Calculated properties

tetragonal tungsten tetrachloride oxide (WOCl4) in I4, no. 79 by BLYP → energy of formation -1.3 eV/atom; vs experiment: formation enthalpy = -1.169 eV/atom
alpha-strontium metatantalate by vdW-DF3-opt2 → volume 13 Å³/atom; vs experiment: volume = 13.12 Å³/atom (diffraction)
TlCl in Pm-3m by r2SCAN0 → highest phonon at Γ with LO-TO splitting 165 cm⁻¹, LO phonon at Γ 165 cm⁻¹; vs experiment: zone-centre LO phonon = 158 cm⁻¹ (infrared reflectivity oscillator fit)
hexagonal trisodium antimonide, on the r2SCAN+rVV10 structure by PBE0 → calculated band gap 1.6 eV; vs experiment: band gap = 1.1 eV (α)
rhombohedral elemental bismuth by DFT (r2SCAN) → isotropic shear modulus 13.9 GPa, isotropic Young's modulus 35.9 GPa, isotropic Poisson's ratio 0.292, elastic constant C11 72.3 GPa, elastic constant C12 24.0 GPa, elastic constant C13 19.9 GPa; vs experiment: shear modulus = 12 GPa (cast), Young's modulus = 31.9 GPa (isotropic), Poisson's ratio = 0.33 (α-As type), C11 = 63.7 GPa (trigonal, single crystal, 298 K, adiabatic), C12 = 24.7 GPa (301 K), C13 = 24.7 GPa (single crystal, ultrasonic pulse echo)
Bi4Ge3O12 in I-43d by hybrid DFT (HSE06) → lattice constant a 10.604 Å; vs experiment: a = 10.52 Å
NaCaB5O6(OH)6·5H2O in P-1 by LAK → bulk modulus 44 GPa
erbium ferrite orthoferrite by r2SCAN+D3 (remark: in its own antiferromagnetic order; 4f moments left out) → net moment 0.0 μB/atom
monoclinic aluminium bromide (AlBr3) in P2_1/c, no. 14 by rVV10 → volume 32 Å³/atom; vs experiment: volume = 34.16 Å³/atom (293 K, diffraction)
C14 TaFe2 by r2SCANh → lattice constant a 4.911 Å, lattice constant c 7.957 Å; vs experiment: a = 4.827, c = 7.838 Å (C14, 298 K)
Sr2CaWO6 in P21/c by BLYP → energy of formation -3.0 eV/atom
hexagonal Nd3Ga3Ge2O10S3 in P-62c, no. 190 by rVV10 (remark: 4f levels left out) → calculated band gap 2.8 eV
rhombohedral antimony tritelluride in R-3m, no. 166, on the r2SCAN+rVV10 structure by r2SCANh → calculated least direct gap 0.57 eV
γ'-molybdenum monocarbide by DFT-LDA → lattice constant a 2.963 Å, lattice constant c 10.618 Å; vs experiment: a = 2.932, c = 10.97 Å (γ′, hexagonal, x-ray diffraction)
monoclinic tellurium(IV) chloride (TeCl4) in C2/c, no. 15 by rev-vdW-DF2 → lattice constant a 16.826 Å, lattice constant b 10.482 Å, lattice constant c 15.020 Å, cell angle β 116.75 degrees
orthorhombic Ba3Er2P4S16 in Pbcn, no. 60 by PBE+D3 → volume 24 Å³/atom; vs experiment: volume = 24.56 Å³/atom (293 K, diffraction)